Ga3Si5P2 (Pmm2) / r2SCAN meta-GGA / volume per atom 20.6 A^3/atom
Li2MgAu (F-43m) / r2SCAN meta-GGA / volume per atom 16.5 A^3/atom
K3O(NO2) (P-421m) / r2SCAN+rVV10 / volume per atom 18.5 A^3/atom [observed: K3O(NO2) (I4cm): volume 19.74 Å³/atom (diffraction)]
Ba2AuInO5 (P4/mmm) / r2SCAN+rVV10 / volume per atom 15.7 A^3/atom
V14OsSb (C2/m) / r2SCAN meta-GGA / E_form -0.15 eV/atom
CdGa2I2Br6 (P-3) / r2SCAN, averaged at 300 K / ⟨mh*⟩ 18.87 m_e
K2TeS2 (Imm2) / r2SCAN+rVV10 / volume per atom 28.4 A^3/atom
tin(II) bromide (Pnma) / perturbation theory for the Raman spectrum (r2SCAN, on rev-vdW-DF2's modes) / dS/dΩ of the strongest Raman line with ω > 50 cm⁻¹ 2203.0 10⁻⁹ per cm and steradian / total Raman scattering efficiency above 50 cm⁻¹ (excluding LO modes) 5813.2 10⁻⁹ per cm and steradian / area of the strongest Raman peak normalized to the total area above 50 cm⁻¹ (LO phonons omitted) 38 %